DFT results

Q: What does PBEsol give for ordered Cs0.5Rb0.5HCl2 in #97 (at 0.5 gigapascals)?
A: The average volume per atom is 26.4 Å3/atom.

Task: estimate the PBEsol result for TiPtGe in #131.
Answer: average volume per atom 17.7 Å3/atom

Task: estimate the r²SCAN result for SnSbSe2 in #11 ((001) plane strained biaxially by -1.5%).
Answer: strain component in the direction normal to (001) 0.818 %

Task: estimate the LDA result for TaNb2Co8Al in #160.
Answer: electronic density of states near the Fermi level (within about 0.4 eV) 1.327 states/eV per atom and largest atomic spin magnetic moment 0.000 μB

Q: What does r²SCAN give for Hf6MoCu in #47?
A: The elastic Debye temperature θ_D is 250.2 K.

Task: estimate the B1WC result for CaSc2Te4 in #97.
Answer: average volume per atom 32.6 Å3/atom

Q: What does PET-OMat-S (machine-learned potential) give for Pb3Zn5S8 in #156?
A: The average volume per atom is 25.0 Å3/atom.

Q: What does PBEsol give for Sc5Pt4Li in #123?
A: The average volume per atom is 17.8 Å3/atom.

Task: estimate the LAK result for AuGaSTe in #9.
Answer: calculated smallest valence-to-conduction band gap at the same k-point 2.128 eV

Q: What does HSE06+D3 give for Hf4SnS7Se3 in #156 (uniaxial strain ∥ [11-20]: +1.6%)?
A: The calculated smallest valence-to-conduction band gap at the same k-point is 2.098 eV, the elastic strain energy is 2.305 meV per atom and the uniaxial stress (tension positive) is 2.002 GPa.

Task: estimate the PBEsol result for wurtzite ZnTe in P63mc (+1% uniaxial strain along [11-20]).
Answer: average volume per atom 27.9 Å3/atom
Experimentally, unstrained ZnTe (P63mc) has a volume of 27.59 Å³/atom (diffraction).

Q: What does r²SCAN give for MgCdSe2 in P-4m2?
A: The c33 is 61.05 GPa, the c44 is 23.84 GPa, the Poisson's ratio (Voigt–Reuss–Hill average) is 0.354, the longitudinal acoustic velocity (polycrystalline average) is 4.029 km s⁻¹, the S-wave velocity of the polycrystalline material is 1.917 km s⁻¹ and the elastic Debye temperature θ_D is 212.6 K.

Q: What does AM05 give for NbMnPd6 in P4/mmm (at 10 GPa)?
A: The electronic density of states near the Fermi level (within about 0.2 eV) is 0.336 states/eV per atom, the spin polarisation near the Fermi level is 31.32 % and the largest atomic spin magnetic moment is 3.879 μB.

Q: What does r²SCAN give for Pt5Ni2 in #139 (uniaxial strain ∥ [110]: +0.5%)?
A: The electronic density of states near the Fermi level (within about 0.2 eV) is 1.217 states/eV per atom, the spin polarisation near the Fermi level is -25.91 % and the largest atomic spin magnetic moment is 0.827 μB.

Task: estimate the r²SCAN result for PbSn2S3 in #164 (uniaxial strain ∥ [1-100]: -0.75%).
Answer: elastic strain energy 0.298 meV per atom and uniaxial stress (tension positive) -0.475 GPa

Task: estimate the PBEsol result for CaYSe2 in #166.
Answer: lowest zone-centre optic mode frequency (negative when imaginary) 148.9 cm^-1